Calculated properties

cubic HfAg3TlTe4 (space group P-43m) by r2SCAN+rVV10 -> formation energy -0.33 eV/atom
monoclinic RhNd4Br5 (space group C2/m) by r2SCAN+rVV10 -> formation energy -1.66 eV/atom
monoclinic Ni2Y3Ge4 (space group C2/m) by DFT (r2SCAN) -> formation energy -0.84 eV/atom
monoclinic TaZnSr2O6 (space group P21/c) by DFT (r2SCAN) -> formation energy -2.73 eV/atom
Sr3Ga11 (space group Immm) by DFT (r2SCAN) -> formation energy -0.40 eV/atom
orthorhombic triiron aluminide (Fe3Al) (space group Immm) by DFT (r2SCAN) -> formation energy -0.17 eV/atom; vs experimental value: Fe3Al (Fm-3m): formation enthalpy = -78 kJ/mol, or -0.202 eV/atom (assessed experimental data)
orthorhombic C8H18ClLiN2O4 (space group Fdd2) by r2SCAN+rVV10 -> formation energy -0.52 eV/atom
monoclinic C5H3CuN5O2 (space group C2/c) by r2SCAN+rVV10 -> formation energy -0.09 eV/atom
monoclinic Au6Pd2Ti (space group C2/m) by DFT (r2SCAN) -> formation energy -0.26 eV/atom
tetragonal ScY3La12 (space group P4/mmm) by DFT (r2SCAN) -> formation energy 0.01 eV/atom
orthorhombic AgIrMg3 (space group Cmcm) by DFT (r2SCAN) -> formation energy -0.26 eV/atom
monoclinic C6H19N4O7P (space group P21) by r2SCAN+rVV10 -> formation energy -0.72 eV/atom